Simulation summary

Mg3Si2S6 in P-31c by hybrid DFT (HSE06) → energy of formation -1.18 eV per atom
SnAu4S2F4 in P4/mnc by r2SCAN+rVV10 → energy of formation -0.96 eV per atom
TaAgO3 in R-3c by hybrid DFT (HSE06) → calculated band gap 3.53 eV
KTl3Cr2V2Cl10F2 in P1 by hybrid DFT (HSE06) → calculated least direct gap 2.86 eV, calculated band gap with spin-orbit coupling 2.49 eV
GaTlF6 (01-15) surface in R-3 by r2SCAN+rVV10 (remark: about 0.8 eV less on a face of like energy) → semilocal ionisation energy 11.06 eV, semilocal electron affinity 7.45 eV
Ti9Si12Se2S in Imm2 by DFT (r2SCAN) → volume 15.0 Å³ per atom
Ga4SrSe7 in Pmn2_1 by r2SCAN+rVV10 → volume 26.0 Å³ per atom
AgZn16Ge8Si8As31 in P1 by r2SCANh → calculated band gap 1.14 eV
Ac2BaO4 in I-42d by DFT (r2SCAN) → net moment 0.00 μB per atom
Lu3RhS6 in Fdd2 by r2SCAN+rVV10 → shear modulus 34 GPa, Young's modulus 86 GPa
GaNiBaO (103) surface in P4/nmm, spin polarisation off by DFT (r2SCAN) → surface energy 0.90 J/m²
NbTaSi in P4/mbm by DFT (r2SCAN) → density 10.34 g/cm³, energy above competing phases 30 meV/atom, cohesive energy 6.97 eV/atom, states at Fermi level 0.52 per eV per atom
Nb2N3 in Ia-3 by DFT (r2SCAN) → shear modulus 84 GPa, Young's modulus 227 GPa
CoNi2Se in P4/nmm by DFT (r2SCAN) → density 7.29 g/cm³, energy above competing phases 57 meV/atom, cohesive energy 4.27 eV/atom, states at Fermi level 0.62 per eV per atom
AlKO2 in Pna2_1 by DFT (r2SCAN) → energy of formation -2.80 eV per atom [lab value: AlKO2 (Pbca): formation enthalpy -1141 kJ/mol (298 K)]
CaLi2SiO4 in I-42m by a hybrid's calculation of manganese's light (HSE06 ΔSCF on r2SCAN+U's structure, scaled to measurement) → energy of Mn²⁺'s emission 2.29 eV
Ga5NaS8 in P-4 by hybrid DFT (HSE06) → calculated band gap 2.69 eV
Cu15IrB16Se16S16 in P1 by r2SCANh → volume 15.4 Å³ per atom
NbSbO5 in P2_1/c, neutral oxygen-site vacancy (V_{O}) by DFT (r2SCAN) → change of the net moment by a vacancy 0.00 μB
Sn4HfMg4GeF30 in P1 by hybrid DFT (HSE06) → calculated least direct gap 4.77 eV, calculated band gap with spin-orbit coupling 4.72 eV
gamma-NiZrH3 by DFT (r2SCAN) → calculated band gap 0.00 eV
ZrNi5 in P6/mmm by DFT (r2SCAN) → shear modulus 92 GPa, Young's modulus 240 GPa [lab value: ZrNi5 (F-43m): Young's modulus 250.2 GPa (polycrystal, film, nanoindentation)]
Cu2NiSr3 in C2/m by DFT (r2SCAN) → volume 27.4 Å³ per atom
AlBe2Zn2LiS6 (110) surface in Pna2_1 by DFT (r2SCAN) → ionization potential 6.41 eV
Pt6Nb4Ti5B18 in R-3m by DFT (r2SCAN) → volume 10.3 Å³ per atom
CuPd(HCO3)(NO3)3 (110) surface in P2_1 by r2SCAN+U+rVV10 (remark: perhaps lowered by a distortion) → surface energy 0.31 J/m²
Mg2LuSbO6 (2-1-16) surface in R-3 by DFT (r2SCAN) → surface energy 1.34 J/m²
half-Heusler LiZnAs in F-43m by DFT (r2SCAN) → density 4.75 g/cm³, energy above competing phases -123 meV/atom, cohesive energy 2.60 eV/atom [lab value: density 4.58 g/cm³ (zincblende)]
Ir2FeW in Cmcm by DFT (r2SCAN) → shear modulus 152 GPa, Young's modulus 389 GPa
Hf4C3O in Cmmm by DFT (r2SCAN) → energy of formation -1.56 eV per atom
CoSr2Sb2 in I-42d by hybrid DFT (HSE06) → calculated least direct gap 1.46 eV, calculated band gap with spin-orbit coupling 1.21 eV
Fe9O10 in P-1 by r2SCAN+U → energy of formation -1.48 eV per atom